When W2RuCo5 (space group Amm2) (+3% uniaxial strain along [010]) is calculated with r²SCAN, the density of states within about 0.2 eV of the Fermi level is 0.871 states/eV per atom, the energy relative to the unstrained cell is 12.85 meV/atom and the uniaxial stress, positive in tension is 10.99 GPa.
When SiGe7 (space group P-4m2) is calculated with HSE06, the computed smallest direct gap is 1.035 eV.
We ran QSGW on Pb2Mg2SSe3 (space group P3m1) and found that its computed smallest direct gap is 2.810 eV.
When Fe6CSi2 (space group P-62m) (spins ferromagnetic) is calculated with PBEsol, the volume is 10.2 Å³/atom.
When Ti6C2O (space group P42/mnm) is calculated with PBEsol, the energy of formation is -1.16 eV/atom.
When LiLuNiPb (space group F-43m) is calculated with EV93 (remark: doubtful), the mean electronic relative permittivity is 26.72 and the long-wavelength refractive index (mean over directions) is 5.170.
When α-SnS (space group Pnma) (+1.6% (001) biaxial strain, out-of-plane dimension fixed) is calculated with r²SCAN, the computed smallest direct gap is 1.650 eV. In experiments on unstrained SnS (alpha-SnS, orthorhombic Pnma), the smallest direct gap is 1.3 eV (single crystal, 300 K, spectroscopic ellipsometry).
We ran SevenNet-0 (machine-learned potential) on YLu2TaO7 (space group Cmcm) (remark: without LO-TO splitting) and found that its top optical phonon is 836 cm-1.
When gamma-SeO2 (+5.4% shear deformation between [001] and [100]) is calculated with r2SCAN+D3(BJ), the mean distance to the nearest neighbour is 1.691 Å, the shortest distance from O to its first shell of neighbours is 1.632 Å and the longest distance from O to its first shell of neighbours is 1.818 Å.
When AsCl3 (space group R-3) (P = 4 GPa) is calculated with r2SCAN+D3(BJ), the lowest optical phonon at the zone centre (negative if imaginary) is 77.13 cm⁻¹.
We ran SCAN on chalcopyrite MgSiAs2 (space group I-42d) and found that its onset of strong absorption (10 per μm) is 2.620 eV, its reflectance at 589 nm is 31.27 %, its refractive index at 589 nm is 3.537, its extinction coefficient at 589 nm is 0.010, its refractive index at 193 nm is 1.612 and its extinction coefficient at 193 nm is 2.449.
When In2HfSiO7 (space group Cm) (under uniaxial strain of +1.6% in the [001] direction) is calculated with PBEsol, the computed smallest direct gap is 2.755 eV.